Simulation summary

## Mg2CdZnS4 (Pm), on the lattice of Mg2CdZnSe4
DFT-PBEsol results
calculated band gap E_g: 1.57 eV

## cadmium(II) iodide, sheet
WC results
calculated band gap E_g: 2.42 eV

## γ-Si3N4 (Fd-3m)
PBE0 results
calculated band gap E_g: 5.38 eV
observed: band gap = 5.05 eV (γ, spinel, direct)

## orthorhombic cesium lead tribromide
PBE0@PBE results
calculated band gap E_g: 4.38 eV

## CdSnSi2O6 (C2/c), -1.2% biaxial strain in the (001) plane
DFT (r2SCAN) results
calculated band gap E_g: 3.50 eV

## Al2B4N3Sb3 (Amm2)
LAK results
calculated band gap E_g: 0.00 eV

## Ga3AlO6 (R3), +3% biaxial strain in the (0001) plane, other dimensions held
HSE06@PBE results
calculated band gap E_g: 3.91 eV
observed: Al0.5Ga1.5O3 (alloy, monoclinic beta, C2/m): band gap = 5.15 eV (film, XPS energy loss onset)

## Pt2PdSi (No. 11)
DFT-PBE results
calculated band gap E_g: 0.00 eV

## BaSrHf2O6 (No. 123)
DFT-PBE results
calculated band gap E_g: 3.71 eV

## InAl3N4 (P3m1)
HSE06@PBE results
calculated band gap E_g: 2.58 eV

## strontium monoselenide (No. 225), on the lattice of SrS
GW (G0W0 from PBE) results
calculated band gap E_g: 3.29 eV
observed: unstrained SrSe (NaCl type, Fm-3m): band gap = 3.81 eV (single crystal, 2 K, indirect, X conduction band to Γ valence band)

## TaNbO5 (C2/m), -2.4% uniaxial strain along [010]
HSE06@PBE results
calculated band gap E_g: 4.06 eV

## Ag3AsSe3 (No. 161), at 6 GPa
DFT (r2SCAN) results
calculated band gap E_g: 0.45 eV

## Ge2SbGaSe5 (No. 156)
hybrid DFT (HSE06) results
calculated band gap E_g: 0.42 eV

## Hf4Ni7Ge6 (No. 229)
DFT (LDA) results
calculated band gap E_g: 0.00 eV

## TaNb5N6 (No. 187), -1.2% biaxial strain in the (0001) plane
DFT-PBE results
calculated band gap E_g: 0.00 eV